DFT results

According to Boltzmann equation in r²SCAN+U, Ca₂Mn₃O₈ (calcium manganese oxide) (C2/m, #12) (remark: without scattering by spins) has a κ_lat anisotropy (most conductive over least conductive direction) at room temperature calculated with r2SCAN+U of 1.7, a smallest eigenvalue of the κ_lat tensor (r2SCAN+U, T = 300 K) of 12.48 W/m·K and a r2SCAN+U BTE lattice thermal conductivity κ_lat at room temperature, averaged over x, y and z of 17.45 W/m·K.
According to PBEsol, Fe₂AlB₂ MAB phase has an average transport spin polarization P (phonon scattering only) of 81 %, a max. current spin polarization P_max over all directions (e–ph scattering only) of 84 %, a magnitude of the average transport spin polarization (electron–phonon scattering only) of 81 % and a minimum eigenvalue of the electron-phonon resistivity tensor ρe-ph at room temperature of 26.50 uOhm cm.
According to r²SCAN+rVV10, AgMg2InSe4 (Cm) has a theoretical min. direct gap of 0.60 eV.
At the Boltzmann equation in r²SCAN level, MgGeTeO₆ (P3̄1c, #163) shows a r2SCAN BTE coherent share of κ_lat at room temperature of 3.25 %, a lattice thermal conductivity anisotropy ratio κ_max/κ_min at room temperature (BTE, r2SCAN) of 2.31, a 300 K lattice thermal conductivity (LTC) in the lowest-κ direction from r2SCAN Boltzmann transport calculations of 6.31 W/m·K, a mean relative phonon linewidth at room temperature (BTE, r2SCAN) of 1.18 % and an isotropic average of the lattice thermal conductivity at room temperature at the r2SCAN level of 11.8 W/m·K.
According to r²SCAN+rVV10, Ga₃Se₄ (gallium selenide) (P4̄3m, #215) has an a-axis plasma energy ħω_p of 3.58 eV, an ωp (E ∥ b) of 3.58 eV, an intraband plasma frequency for c-axis polarisation of 3.58 eV and a largest principal value of the plasma frequency tensor of 3.58 eV.
According to r2SCAN, cobalt (P4₁32, #213) has a volume of 10.9 Å3/atom. In the lab, Co (Fm-3m) shows a volume of 11.17 Å³/atom (diffraction).
According to Boltzmann equation in r²SCAN, RuSi2 (Cmce) has a r2SCAN BTE coherent share of κ_lat at room temperature of 2.38 %, a lattice thermal conductivity anisotropy ratio κ_max/κ_min at room temperature (BTE, r2SCAN) of 1.14, a 300 K lattice thermal conductivity (LTC) in the lowest-κ direction from r2SCAN Boltzmann transport calculations of 18.79 W/m·K, a mode-averaged phonon linewidth normalized by frequency at room temperature with the r2SCAN meta-GGA of 0.4 % and an isotropic average of the lattice thermal conductivity at room temperature at the r2SCAN level of 19.93 W/m·K.
According to Boltzmann equation in r²SCAN, CuHgInTe₃ (copper mercury indium telluride) (C222₁, #20) (temperature: 300) (remark: without scattering by electrons) has an isotropic average of the lattice thermal conductivity at room temperature at the r2SCAN level of 1.55 W/m·K, a 300 K lattice thermal conductivity (LTC) in the lowest-κ direction from r2SCAN Boltzmann transport calculations of 1.05 W/m·K and a lattice thermal conductivity anisotropy ratio κ_max/κ_min at room temperature (BTE, r2SCAN) of 1.77.
According to r2SCAN, Lu₃Cu₄Si₄ (lutetium copper silicide) (Immm, #71) has a ratio of the two largest principal plasma energies (smaller/larger) of 0.75, a total solar absorptance of a smooth, flat surface of 50 %, a light transmittance τv of a layer of thickness 10 nm under daylight illumination of 24 %, a plasmonic FOM (−Re ε/Im ε) at 633 nm of 0.00, a reflectance (633 nm) of 50 % and a reflectance difference between polarizations at 633 nm of 3 points.
At the ensemble Monte Carlo (on r²SCAN's valleys corrected by HSE06) level, Cd₄Te₃Se (I4̄2m, #121) (bands: hse06, direction: fastest, kelvin: 300, field: 100, length: 50) shows a peak electron drift velocity of 1.59 10⁷ cm/s, an E-field to attain 90% of max. electron velocity of 11 kV/cm, an electric field at peak electron drift velocity of 15 kV/cm, a (v_peak − vd(2E_peak))/v_peak for electrons of 32 %, an electron drift velocity at 100 kV/cm of 0.51 10⁷ cm/s and an average energy per electron in an electric field of 100 kV/cm of 1.336 eV.
According to r2SCAN, the (101̄4) surface plane of Ca₃TmRh₈ intermetallic (R3m, #160) has an E_surf of 1.72 J/m2.
According to r²SCAN, from the optical spectrum, YZr₂Sn intermetallic (Cmcm, #63) has a ħω_p (Drude) of 1.90 eV.
At the r2SCAN level, Ge(TeO₃)₂ (P2₁/c, #14) shows a lattice contribution to the thermal conductivity along a at room temperature (Boltzmann transport, r2SCAN functional) of 11.23 W/m·K, a phonon thermal conductivity along b at room temperature from r²SCAN Boltzmann transport calculations of 4.57 W/m·K, a κL,c(300 K) from DFT (r2SCAN) + phonon BTE of 7.33 W/m·K, a phonon mean free path at 50% cumulative lattice thermal conductivity at room temperature (BTE, r2SCAN) of 59.7 nm, an average LTC at room temperature excluding isotope scattering, from r2SCAN Boltzmann transport calculations of 7.48 W/m·K and a r2SCAN BTE 4ph share of heat-carrying phonon scattering at room temperature of 6.0 %.
According to r2SCAN, Ba2Zn2Sb2O (P63/mmc) has a D_calc of 5.95 g/cm3, an energy above the lowest-energy combination of other phases of -58 meV per atom and a cohesive energy of the solid of 3.46 eV per atom.
At the HSE06 level, AgCd₂InS₄ (silver cadmium indium sulfide) (Cm, #8) shows a κph(300 K) along a from HSE06 Boltzmann transport calculations of 1.97 W/m·K, a κL along b at room temperature (BTE, HSE06) of 2.66 W/m·K, a lattice part of the thermal conductivity parallel to c at room temperature (Boltzmann transport theory, HSE06 hybrid DFT) of 2.05 W/m·K, a Λ at κ_cum/κL = 0.5 (HSE06 phonon BTE, 300 K) of 40.5 nm, an average isotopically pure lattice thermal conductivity at room temperature (BTE, HSE06) of 2.24 W/m·K and a four-phonon contribution to the total scattering rate of heat-carrying phonons at room temperature (HSE06) of 29.6 %.
At the r²SCAN, intrinsic part, bands filled at 300 K level, HfNbC₂ (hafnium niobium carbide) (R3̄m, #166) shows a r2SCAN spin Hall conductivity with spin polarization parallel to the spin current of 80 ħ/e S/cm and a spin Hall conductivity σSH from the r2SCAN meta-GGA of -247 ħ/e S/cm.
According to r2SCAN, AgCdAlTe₃ (silver cadmium aluminum telluride) (C222, #21) has a theoretical min. direct gap of 1.20 eV.
At the r²SCAN+rVV10 level, tin monoxide (Pca2₁, #29) shows a formation enthalpy of -1.41 eV per atom. Experiment gives SnO (P4/nmm) a formation enthalpy of -67.7 kcal/mol, or -1.47 eV/atom (291 K).
At the a photodiode's simulation (drift-diffusion, with HSE06's gap and carriers and r²SCAN+rVV10's spectrum) level, BaAu₂GeSe₄ (I222, #23) shows a photodiode quantum efficiency (QE) at 850 nm of 15 %.
According to HSE06, ScAl₃N₄ (scandium aluminum nitride) (Pmn2₁, #31) has a magnetic moment of 0.00 μ_B/atom.
At the r²SCAN+rVV10 level, Cs2AgTaTe4 (Fddd) shows a bulk modulus B0 of 16 GPa.
At the HSE06 level, Sr₂PrInTe₅ (strontium praseodymium indium telluride) (Cmc2₁, #36) (carriers: both) (remark: without spin-orbit coupling) shows a valence-band Nv*K* at the HSE06 level of 2.4, an assured p-type complexity factor at the HSE06 level of 2.4 and a smallest HSE06-calculated vertical energy distance from the hole band to the next band near the VB edge of 0.00 eV.
According to r2SCAN, Zn₃Cr₃O₈ (zinc chromium oxide) (R3̄m, #166) has a volume of 10.4 Å3/atom.
According to r2SCAN, Cu₃GeS₄ (I4̄2m, #121) has a formation enthalpy of -0.43 eV per atom.